Q: What does r2SCAN+rVV10 give for Dy2Ni2In (space group P4/mbm)?
A: The ratio of the two largest principal plasma energies (smaller/larger) is 0.80, the solar absorptance of a flat surface is 38 %, the light transmittance τv of a layer of thickness 200 nm under daylight illumination is 0.00 %, the localised surface plasmon Q factor (−ε1/ε2) for 555 nm light is 0.25, the R at 555 nm is 56 % and the variation of reflectance R with polarisation at 555 nm is 2 points.

Q: What does r2SCAN give for ScTe5 (space group P-1, No. 2)?
A: The bulk modulus K is 19 GPa.

Q: What does r2SCAN+rVV10 give for Ba2Mn2Sb2O (space group P6_3/mmc, No. 194)?
A: The maximum atomic magnetic moment μ_max is 3.67 μB, the volume magnetization μ0M is 0.00 T and the min(E_non-FM) − EFM is -109 meV per magnetic atom.

Q: What does r2SCAN0 give for Ba3La4O9 (space group R3) (remark: without LO-TO splitting)?
A: The maximum zone-center phonon frequency (no LO-TO splitting) is 614 cm-1.

Q: What does r2SCAN give for dysprosium oxysulfate (space group C2/c, No. 15)?
A: The crystallographic density Dx is 7.16 g/cm^3 and the energy relative to the most stable decomposition products is -65 meV per atom.

Q: What does r2SCAN, for the best-conducting or the mean polarisation give for ZrNbP (space group Pnma, No. 62) (remark: above a zero of ε1 at 0.76 eV that is too damped to count)?
A: The first plasmon energy Ep (best-conducting or mean polarisation) is 19.46 eV.

Q: What does strained cells' levels (r2SCAN, without spin-orbit coupling) give for BaSiP2 (space group C2/c, No. 15)?
A: The deformation potential constant for holes is 2.0 eV.

Task: estimate the r2SCAN result for ZrWMo (space group Imma).
Answer: volume per atom 18.4 Å^3/atom

Task: estimate the r2SCAN result for MoSi2-type Hf2Cu.
Answer: modulus of rigidity 60 GPa and Young's modulus 156 GPa

Task: estimate the r2SCAN+DMFT at 600 K with a fixed double counting, paramagnetic, with an assumed rate for phonons result for D019 Fe3Ga (space group P63/mmc).
Answer: ρ_DMFT(600 K) 107 micro-ohm cm

Q: What does r2SCAN give for Ti2Ta3Mo4 (space group I4/mmm, No. 139)?
A: The enthalpy of formation is -0.14 eV per atom.

Q: What does r2SCAN give for HoTiGe (space group P4/nmm, No. 129) (remark: 4f moments left out)?
A: The maximum atomic magnetic moment μ_max is 0.73 μB, the volume magnetization μ0M is 0.09 T and the abs((N_↑ − N_↓)/(N_↑ + N_↓)) at EF is 31 %.
Experimentally, it has an ordered moment of 10 μB (for Ho, 2 K, neutron powder diffraction).

Q: What does HSE06 give for Mg2ZnS3 (space group Cc)?
A: The theoretical band gap is 4.10 eV.

Task: estimate the r2SCAN result for Mg2CdS3 (space group Cmc21).
Answer: total magnetic moment per atom 0.00 μ_B/atom

Q: What does r2SCAN give for La2CuAu2 (space group Immm)?
A: The bulk modulus K is 76 GPa.

Task: estimate the r2SCAN+U result for Na2MnTeO6 (space group R3).
Answer: volume per atom 12.0 Å^3/atom

Task: estimate the r2SCAN+rVV10 result for Mg2Ga2SeS4 (space group P-3m1, No. 164).
Answer: κL along a at 300 K (BTE, r2SCAN) 13.10 W/mK, κL along b at 300 K (r2SCAN, phonon BTE) 13.10 W/mK, phonon mean free path at 50% cumulative lattice thermal conductivity at 300 K (BTE, r2SCAN) 43.4 nm, r2SCAN BTE 4ph share of heat-carrying phonon scattering at T = 300 K 6.3 % and LTC in the direction of easiest heat flow at 300 K from the phonon Boltzmann equation at the r2SCAN level 13.10 W/mK

Q: What does r2SCAN give for zinc blende magnesium selenide (space group F-43m, No. 216)?
A: The hole effective mass in the heaviest direction is 1.31 m0, the VB1–VB2 splitting at the VBM is 0.00 eV, the smallest energy separation to the next band among states near the valence band maximum is 0.00 eV and the energy separation between the VBM and the opposite-spin valence band edge is 0.00 eV.

Task: estimate the r2SCAN result for the (10-10) surface of LaPdCd (space group P-62m).
Answer: surface formation energy 1.03 J/m2

Q: What does r2SCAN give for Ba3Ca2Si2N6(111) (space group C2/c, No. 15)?
A: The surface formation energy is 0.98 J/m2.

Q: What does r2SCAN give for calcite lutetium borate?
A: The crystallographic density Dx is 6.84 g/cm^3, the energy relative to the most stable decomposition products is 8 meV per atom and the cohesive energy is 7.09 eV per atom.
Measurements on LuBO3 (phase not stated) find a density of 6.9 g/cm³.

Task: estimate the HSE06 result for Au4Mo5O17 (space group P-1, No. 2).
Answer: theoretical band gap 2.75 eV

Task: estimate the Boltzmann equation in r2SCAN+U result for CrO2 (space group Pnma).
Answer: coherence fraction κC/κL at 300 K (r2SCAN+U, BTE) 0.97 % and mean fractional linewidth ⟨Γ/ω⟩ at T = 300 K from the r2SCAN+U phonon Boltzmann equation 0.94 %

Task: estimate the AMSET without the carriers' screening of phonons (r2SCAN's bands fitted to HSE06's, with spin-orbit coupling) result for Sr-åkermanite (strontium magnesium disilicate).
Answer: μh (AMSET, 600 K) 0.0 cm²/Vs, peak thermoelectric power factor (PF) for holes calculated with AMSET at 600 K 1.4 μW/(cm K²), AMSET-predicted Seebeck coefficient α at nh = 10¹⁹ cm⁻³ and T = 600 K 595 uV/K, p-type zT_max at 600 K for an assumed κ_lat 0.08, AMSET-calculated p-type mobility at 600 K along the axis with the second-highest mobility 0.0 cm²/Vs and intrinsic hole–polar-phonon scattering rate at 600 K 1272.7 per ps